First-principles data

Crystal; Symmetry; Case; Functional; Remark; Calculated VBM–CBM gap [eV]; experimental value
Sc2C; No. 164; -0.5% equibiaxial strain in (0001); HSE; -; 0.00; -
Ba2Al3GaO8; No. 1; -; DD-RSH-CAM; -; 7.57; -
HfTaCu; I4mm; -; r²SCAN; -; 0.00; -
Ti4SnGeAs2Te4; I-42m; at 4.5 GPa; DFT-LDA; -; 0.00; -
NiSi2; No. 225; -; BEEF-vdW; -; 0.00; -
BeZnSe2; No. 122; -; DFT-LDA; -; 2.51; -
PdSeO3; No. 11; -1.6% equibiaxial strain in (001); r²SCAN0; -; 3.74; PdSeO3 (P21/m): optical gap 2.71 eV (nanostructure, 2 layers, UV-vis absorption)
Ti2Ni3Al; No. 123; fixed Ti2Ru3Al cell; HISS; -; 0.00; -
Ba2HfMnO6; No. 225; -; WC; not the ground state; 1.43; -
Ag2HgSiS2Te2; No. 42; -; r²SCAN+SOC; -; 0.32; -
Pd2CuSn; No. 139; -; GGA-PBEsol; -; 0.00; -
γ′-Pt3Al; -; -0.8% equibiaxial strain in (110); HISS+SOC; -; 0.00; -
TiMoNi; No. 69; -; HSE12+SOC; -; 0.00; -
MgS; No. 136; -; DFT-LDA; -; 3.29; -
KNa2Sc3Se6; No. 8; -; HSE; -; 2.33; -
InGa4Bi5; No. 119; -; HISS; -; 0.00; -
SrPt2Hg3; No. 191; shear strain of +1.12% between the [0001] and [11-20] directions; HSE; -; 0.00; -
TiSi2C3; No. 186; +3% [0001] uniaxial strain; GLLB-SC; -; 1.63; -
BaPdZn2; No. 166; fixed BaCuZn2 cell; HSE; -; 0.00; -
InGaAl2N4; No. 12; -; DD-RSH-CAM; -; 3.85; -
AlBAs2; No. 115; -; HSE; -; 1.39; -
TaIrCu; No. 63; -; HSE; -; 0.00; -
GeBr2; P212121; -; HISS; -; 2.56; -
Cs2KMoBr6; Fm-3m; -; HSEsol; -; 3.22; -